## Ga2S2Te in I41md
GGA-PBE results
volume: 27.0 Å³/atom

## WSTe in R3m
HSE06@PBE results
calculated band gap: 0.87 eV

## ordered W0.75Mo0.25Se0.5Te1.5 in Pm
optB88-vdW results
formation energy: -0.15 eV/atom

## TaVO5 in Cmcm, pressure: 6 GPa
HSE results
calculated band gap: 2.48 eV

## ordered GaTe0.75Se0.25 in P3m1
r2SCAN+D3(BJ) results
volume: 29.0 Å³/atom

## TaNb2N3 in R32
GGA-PBEsol results
volume: 10.6 Å³/atom

## NbMoN2 in Pmm2, (001) in-plane biaxial strain of -2.4%
GGA-PBEsol results
longest distance from N to its first shell of neighbours: 2.182 Å
strain normal to the (001) plane: 1.533 %

## Cd2FeClBr5 in P3m1, -2.25% biaxial strain in the (0001) plane
r2SCAN+rVV10 results
density of states within about 0.2 eV of the Fermi level: 0.329 states/eV per atom
spin polarisation near the Fermi level: -100 %
largest spin moment on one atom: 3.605 μB

## MnBr2 in C2/m, pressure: 1.5 GPa
r2SCAN+rVV10 results
net magnetic moment: 0.00 μB/atom

## ordered YTa0.5Nb0.5O4 in C2, uniaxial strain ∥ [001]: +0.75%
GGA-PBEsol results
lowest optical phonon at the zone centre (negative if imaginary): 122.4 cm⁻¹

## YFeCu in Imma, (001) in-plane biaxial strain of +1%
GGA-PBE results
volume: 16.6 Å³/atom

## ZnGeSe2 in P4mm
r2SCAN+rVV10 results
density: 5.192 g/cm³
mean distance to the nearest neighbour: 2.543 Å
lattice constant a: 4.913 Å
lattice constant c: 3.922 Å
mean distance from the Zn site to its 4 nearest neighbours: 2.480 Å

## Ba2BiTaS6 in Fm-3m, pressure: 4 GPa
GGA-PBEsol results
bulk modulus: 86 GPa

## MnNi3 in Pm-3m
LAK results
density of states at the Fermi level: 0.353 states/eV per atom
mean Fermi velocity: 5.648 10⁵ m/s
spin polarisation near the Fermi level: -20.76 %
largest spin moment on one atom: 3.496 μB
measured: ordered moment = 3.18 μB (for Mn, ordered alloy, average Mn moment)

## LaYAl2O6 in P4/mmm
MACE-MPA-0+D3(BJ) (machine-learned potential) results
formation energy: -3.52 eV/atom

## Cu3Co5 in Pmm2
GGA-PBE results
volume: 11.3 Å³/atom

## MgB2SnO6 in R-3
GGA-PBE results
remark: without LO-TO splitting
highest zone-center phonon frequency: 1203 cm-1

## MgSiO3 in R32, uniaxial strain ∥ [1-100]: +2.4%
GGA-PBE results
energy relative to the unstrained cell: 4.124 meV/atom
uniaxial stress, positive in tension: 6.300 GPa

## GeBi2Te4, sheet, uniaxial strain of +2% parallel to the shortest primitive vector
WC results
remark: doubtful
electron affinity: 4.50 eV

## ZrO2 in Pca21, -0.5% biaxial strain in the (001) plane
GGA-PBEsol results
volume: 11.2 Å³/atom
measured: unstrained ZrO2 (Pca21): volume = 11.28 Å³/atom (diffraction)

## HfZr3S8 in P1, -2.4% uniaxial strain along [100]
CHGNet 0.3.0 (machine-learned potential) results
volume: 20.5 Å³/atom

## TiP2S6 in Fdd2
MACE-MPA-0 (machine-learned potential) results
formation energy: -0.61 eV/atom

## NbMoSe2Te2 in P-6m2, at 1.5 GPa
r²SCAN results
remark: doubtful: the average over energy may be far from the value at the Fermi level itself, and can even change the other way
density of states within about 0.2 eV of the Fermi level: 0.819 states/eV per atom

## ZrW2S6 in P-3m1
rev-vdW-DF2 results
formation energy: -0.94 eV/atom

## ordered Nb0.5Ta0.5Mo in Fm-3m
PET-MAD-S 1.6 (machine-learned potential) results
remark: without LO-TO splitting
highest zone-center phonon frequency: 204 cm-1

## Ru4GeSi3 in R3, -3% biaxial strain in the (0001) plane
mBJ results
remark: doubtful: the gap is so narrow that the bands may be crossed or inverted
calculated smallest direct gap: 0.222 eV

## LiBiHf2O6 in C2/m
GGA-PBE results
formation energy: -2.59 eV/atom

## NbPBr in P-6m2, (0001) in-plane biaxial strain of -0.5%
PBE+D3(BJ) results
lattice constant a: 3.344 Å
lattice constant c: 24.23 Å
density: 5.771 g/cm³
mean distance to the nearest neighbour: 2.549 Å
shortest distance from Nb to its first shell of neighbours: 2.440 Å
longest distance from Nb to its first shell of neighbours: 2.684 Å

## hexagonal CsMgCl3 in P63/mmc, (0001) in-plane biaxial strain of -1.5%
LDA results
remark: without LO-TO splitting
highest zone-center phonon frequency: 423 cm-1

## ordered PbTe0.75Se0.25 in R3m
HSE results
calculated band gap: 0.62 eV

## ordered CoNiGe0.5Si1.5 in Pm
GGA-PBEsol results
density of states within about 0.2 eV of the Fermi level: 0.376 states/eV per atom

## Nb3TaCN2 in I4mm, pressure: 6 GPa
AM05 results
volume: 11.7 Å³/atom